Q: What does r2SCAN+rVV10 give for Mg11MnB4N12 (Cm) (close pair) (remark: doubtful: the reference from which the result counts may be unsound)?
A: The interaction energy of the pair (negative for attraction) is -0.680 eV.

Task: estimate the DFT-PBEsol result for Ge-site Ta in cristobalite-like GeSe2 (I-42d) (1 in every 10 substituted).
Answer: net spin moment of the cell 1 μB and largest spin moment on one atom 0.383 μB

Q: What does OFR2 give for Rb3O4F(110) (I4/mmm) (11.4 Å thin film)?
A: The work function is 3.48 eV.

Task: estimate the DFT-HSE06 result for the (101) surface of Rb2TeBr6 (I4/m) (18.6 Å film).
Answer: calculated band gap 2.90 eV
Experiment gives bulk Rb2TeBr6 (Fm-3m) an optical gap of 2.07 eV (powder, UV-visible absorption edge).

Task: estimate the DFT-r2SCAN result for MnP-type NiGe(001) (8.6 Å thin film).
Answer: mean distance to the nearest neighbour 2.335 Å, distance between the film's outermost nuclei 7.630 Å and shortest distance between two atoms 2.317 Å

Task: estimate the SevenNet-0 (machine-learned potential) result for a neutral W antisite on the vanadium site in Nb2VWC3 (R3m) (28 atoms per supercell, pure elements as reference).
Answer: formation energy 0.24 eV

Task: estimate the DFT-r2SCAN result for a thin (110)-oriented layer of FeIr4Zn (thickness: approx. 8 Å) (remark: not the ground state).
Answer: net magnetic moment 0.58 μB/atom

Q: What does DFT-HSE06 give for S-site As (site 3 of 3) in Cd6S5Se (Pmmm) (1 in every 20 substituted)?
A: The substitution energy is 2.51 eV.

Q: What does DFT-PBEsol give for C-site Si (site 3 of 3) in TaNb5C6 (P-3m1) (1 in every 24 substituted)?
A: The substitution energy is 2.95 eV.

Task: estimate the DFT-r2SCAN result for Sc2RhZn(110) (Fm-3m) (9.2 Å thin film).
Answer: density of states within about 0.2 eV of the Fermi level 0.829 states/eV per atom

Task: estimate the DFT-r2SCAN result for Cr12Co3Ru (Fm-3).
Answer: density of states within about 0.4 eV of the Fermi level 0.992 states/eV per atom, spin polarisation near the Fermi level 2.66 %, largest spin moment on one atom 1.478 μB and energy of mixing from Cr3Ru and Cr3Co in the Pm-3n structure 3.191 meV/atom

Task: estimate the DFT-r2SCAN result for CdSnO2(001) (P2_1/m) (15.3 Å thin film).
Answer: mean distance to the nearest neighbour 2.134 Å, distance between the film's outermost nuclei 13.10 Å and shortest distance between two atoms 2.011 Å

Task: estimate the DFT-PBEsol result for a neutral N vacancy defect in zinc blende GaN (32-atom supercell, Ga-rich conditions).
Answer: formation energy 2.72 eV

Q: What does PET-OMAD-S (machine-learned potential) give for a neutral Pt antisite on the Rh site in RhPtPdSn (Pmmm) (32 atoms per supercell, pure elements as reference)?
A: The formation energy is -0.23 eV.

Q: What does DFT-r2SCAN give for C-site B (next to 5 Hf and 1 Mo) in Hf3MoC4 (P-1) (1 in every 16 substituted)?
A: The lattice constant a is 3.230 Å, the lattice constant b is 5.590 Å, the lattice constant c is 5.599 Å, the mean distance from the doped site to its 6 nearest neighbours is 2.312 Å and the change in volume per atom is 0.622 %.

Task: estimate the optPBE-vdW result for Si-site Ga (site 3 of 3) in Si4GeSn3 (Pmm2) (1 in every 16 substituted) (remark: doubtful: it includes the strain energy of another functional's geometry).
Answer: substitution energy -0.14 eV

Task: estimate the DFT-PBEsol result for Pd-site Cu in MoPd2 (I4/mmm) (1 in every 18 substituted).
Answer: substitution energy 0.48 eV

Q: What does DFT-PBEsol give for a neutral In vacancy (site 6 of 7) in In7P2As2Sb3 (P1) (28-atom cell, from the pure elements)?
A: The formation energy is 2.45 eV.

Q: What does r2SCAN+SOC give for CsRb3F8 (Immm)?
A: The formation energy is -1.83 eV/atom.

Q: What does DFT-r2SCAN give for the (110) surface of zinc-blende AlAs (F-43m) (6.0 Å film)?
A: The ionization energy is 5.60 eV.
As measured, AlAs (F-43m) has an ionisation energy of 6 eV.

Q: What does DFT (LDA) give for Zr2S3(11-20) (R-3) (6.1 Å thin film) (remark: doubtful: it includes the strain energy of another functional's geometry)?
A: The surface energy is 0.80 J/m2.

Q: What does DFT (LDA) give for Al-site Ag (4-fold site) in mullite-type Bi2Al4O9 (1 in every 8 substituted) (remark: doubtful: it includes the strain energy of another functional's geometry)?
A: The substitution energy is 9.37 eV.

Q: What does r2SCAN+SOC give for a neutral Pt antisite on the Cu site in Mg4PtCu (I422) (48-atom host supercell)?
A: The density of states within about 0.4 eV of the Fermi level is 0.365 states/eV per atom.

Task: estimate the HISS result for the (001) surface of Cu8Sn (I4/mmm) (7.4 Å film).
Answer: calculated band gap 0.00 eV

Task: estimate the WC result for ZrPt4Hg3Au (Fmm2).
Answer: density of states within about 0.4 eV of the Fermi level 0.545 states/eV per atom

Task: estimate the DFT-r2SCAN result for SrMgCu2Ga2 (P-3m1).
Answer: formation energy -0.33 eV/atom

Q: What does DFT-HSE06 give for Y-site Hf in Y2PdGa (Fm-3m) (1 in every 16 substituted)?
A: The substitution energy is 0.42 eV.

Q: What does DFT-HSE06 give for Si-site Ga in Ag2ZnSiO4 (I-4) (1 in every 4 substituted)?
A: The calculated widest gap near the Fermi level is 1.765 eV and the calculated gap between filled and empty levels is 0.000 eV.

Task: estimate the DFT-HSE06 result for Cd substituting for Si (site 3 of 3) in 6H-SiC (P63mc) (1 in 24) (remark: doubtful).
Answer: calculated widest gap near the Fermi level 1.167 eV, net spin moment of the cell 0.500 μB and largest spin moment on one atom 0.087 μB
As measured, undoped SiC (6H, P63mc) has a band gap of 2.86 eV (298 K, indirect).

Q: What does PET-OMat-S (machine-learned potential) give for the neutral H interstitial in AuCu7Sn8 (P2/m) (32 atoms per supercell, pure elements as reference)?
A: The formation energy is 0.57 eV.

Task: estimate the N12 result for a thin (11-20)-oriented layer of Y2CF2 (roughly 7 angstroms thick, using the ordered phase's crystallographic axes).
Answer: calculated band gap 1.19 eV

Task: estimate the PET-MAD-S 1.6 (machine-learned potential) result for a neutral Pd antisite on the As site (4-fold site) in Sr2Pd4PAs3 (P-4m2) (40 atoms per supercell, pure elements as reference).
Answer: formation energy 0.56 eV